First-principles data

| formula | symmetry | system | theory | remark | result | experiment |
|---|---|---|---|---|---|---|
| MoN2 | P-6m2, hexagonal | I substituting for N | r2SCAN, against HSE06's band edges | - | depth of the donor charge transition level from the CBM 0.38 eV; ionisation energy of the defect's deepest level with respect to the closer band edge 0.48 eV | - |
| SnHf7Cr8F48 | I4/mmm, tetragonal | - | r2SCAN+U | the magnetic order is undecided | largest site-resolved magnetic moment 3.17 μ_B; μ_0M 0.17 T; energy gain of the FM state over the most stable alternative spin configuration -1 meV per magnetic atom | - |
| Ag16Hg7Sn8WSe32 | P1 | - | HSE06 | - | calculated VBM–CBM gap 0.49 eV | - |
| Magnéli phase V9O17 | - | (10-4) surface plane | r2SCAN+U | - | CO adsorption energy (ΔE_ads) at a cationic metal or metalloid center -1.00 eV | - |
| V5SiC2 | I4/mcm, tetragonal | F interstitial | r²SCAN | - | binding energy E_b of one inserted F atom 0.43 eV; lattice volume expansion due to a single fluorine interstitial 9.8 Å³; change in total cell magnetisation on addition of one fluorine atom 0.00 μ_B | - |
| Sb4Te2S | R-3m, rhombohedral | - | r2SCAN+D4 | - | incompressibility 28 GPa | - |
| Sn16InBe15P32 | P-4, tetragonal | - | r²SCAN | - | calculated VBM–CBM gap 0.00 eV | - |
| Sc3TlN2 | P63/mmc, hexagonal | (0001) surface plane | r²SCAN | - | surface energy γ 1.68 J m⁻² | - |
| PtCaO3 | Cmcm, orthorhombic | - | r²SCAN | - | mean atomic volume 11.4 Å3/atom | volume 11.40 Å³/atom (diffraction) |
| RhCoTi2 | P4/mmm, tetragonal | (212) surface plane | r²SCAN | - | vacuum work function 3.78 eV | - |
| half-Heusler SnNiHf | - | (331) surface plane, NSP calculation | r2SCAN+rVV10 | may be polar | surface energy γ 2.42 J m⁻² | - |
| Y5Hf3N8 | R-3m | - | r2SCAN+rVV10 | - | crystal elongation from the Wulff construction 1.01; flatness of the crystal's equilibrium form 1; relative area of the most exposed facet family in the Wulff construction 100 %; mean surface energy of the equilibrium morphology 1.591 J m⁻²; formation energy of a 5 nm nanoparticle -1.861 eV/atom; sphericity of the Wulff shape 0.81 | - |
| In2ZnGeN4 | I-42m, tetragonal | (101) surface plane | r2SCAN+rVV10 | - | surface energy γ 2.16 J m⁻² | - |
| Hf2MgN3 | Pnma, orthorhombic | - | r2SCAN+rVV10 | - | formation energy -1.85 eV/atom | - |
| YGe2 | Cmmm, orthorhombic | - | PBEsol | - | formation energy -0.66 eV/atom | - |
| Ag2BaSiS4 | I-42m, tetragonal | - | HSE06 | - | calculated smallest direct gap 2.58 eV; calculated band-gap energy (incl. SOC) 2.02 eV | smallest direct gap 2.7 eV (powder, diffuse reflectance), band gap 2.2 eV (powder, diffuse reflectance) |
| AlTi2C MAX phase | P63/mmc, hexagonal | (0001) surface plane | RPBE | - | DFT-RPBE adsorption energy E_ads of H -1.272 eV | - |
| AlCaLiN2 | P21/c, monoclinic | - | r²SCAN | - | mean atomic volume 11.4 Å3/atom | - |
| Al6MoTi | P4/mmm, tetragonal | - | r²SCAN | - | formation energy -0.40 eV/atom | - |
| Ti4ON4 | I4/m, tetragonal | (001) surface plane | r2SCAN+rVV10 | - | vacuum work function 3.53 eV | - |
| B15AsSe16 | Cm, monoclinic | - | r2SCAN+D4 | - | D_calc 4.60 g/cm^3; E_hull (compound itself excluded from the hull) 103 meV per atom | - |
| Sn3Pd2Ce | Pbcm, orthorhombic | (101) surface plane | r²SCAN | - | surface energy γ 0.87 J m⁻² | - |
| Nb2Ti2La2Ba3O15 | P-3m1, trigonal | - | r²SCAN | - | mean atomic volume 13.4 Å3/atom | - |
| HgMgSe2 | Pmn21, orthorhombic | (010) surface plane | HSE06, as a correction to r2SCAN+rVV10 | - | HSE06-calculated ionization energy (IE) 6.24 eV; EA (HSE06, most stable surface) 4.92 eV | - |
| ZnNdSbO | P4/nmm, tetragonal | - | HSE06 | 4f levels left out | calculated smallest direct gap 0.82 eV | - |
| Bi2SnSr2 | Immm, orthorhombic | (121) surface plane | r²SCAN | - | surface energy γ 0.41 J m⁻² | - |
| AgCuZnGeTe4 | I-4 | (123) surface | r2SCAN+rVV10 | - | surface energy γ 0.52 J m⁻² | - |
| RhSrTeO6 | P312, trigonal | - | r²SCAN | - | calculated VBM–CBM gap 0.32 eV | - |
| La2Pt6Al | R-3m | - | r²SCAN | - | rigidity modulus 55 GPa; Young's modulus 149 GPa | - |
| Au2Sr5O8 | I4/mmm, tetragonal | - | r2SCANh | - | formation energy -2.18 eV/atom | - |
| Bi2Ca2O5 | P-1, triclinic | N interstitial | the study of a defect (r2SCAN, against HSE06's band edges) | - | ΔH_f of the defect at E_F = E_VBM + E_g/2 in its most favorable growth limit 3.99 eV; formation energy of the interstitial with the Fermi level at midgap, referenced to the pure element 2.96 eV | - |
| Sr2IrTaO6 | C2/m | (100) surface | r²SCAN | may be polar | surface energy γ 1.47 J m⁻² | - |